DFT results

* MnAlF5 [Immm], +1.6% biaxial strain in the (100) plane: r2SCAN average volume per atom 12.4 Å3/atom; vs experimental value: unstrained MnAlF5 (Cmcm): volume = 12.03 Å³/atom (diffraction)
* Sn5Si2C [P3m1], at 4 GPa: TM average volume per atom 24.0 Å3/atom
* ordered Sn0.5Ge0.5 [C2/m], at 2 GPa: GFN1-xTB (tight binding) average volume per atom 27.4 Å3/atom
* Rh4SbAs3Se4 [R3]: r2SCAN+SOC average volume per atom 18.4 Å3/atom
* SrCa2LaNi [P4/mmm]: r2SCAN average volume per atom 36.5 Å3/atom
* CeCuGe [P63/mmc], -1.6% biaxial strain in the (0001) plane: r2SCAN average volume per atom 20.8 Å3/atom; vs experimental value: unstrained CeCuGe (P63/mmc): volume = 21.28 Å³/atom (diffraction)
* CoAgInSe3 [Cm]: r2SCAN (remark: not the ground state) average volume per atom 25.7 Å3/atom
* Ge2NiH6 [P-3m1]: rVV10 average volume per atom 10.1 Å3/atom
* La2O2Te [I4/mmm], +0.75% uniaxial strain along [110]: r2SCAN average volume per atom 22.5 Å3/atom; vs experimental value: unstrained La2O2Te (I4/mmm): volume = 22.26 Å³/atom (diffraction)
* ScAlRh2 [Immm]: PBEsol average volume per atom 14.6 Å3/atom
* CaTi2Se5 [C2]: r2SCAN average volume per atom 25.0 Å3/atom
* full-Heusler Sr2AuBi: r2SCAN average volume per atom 31.6 Å3/atom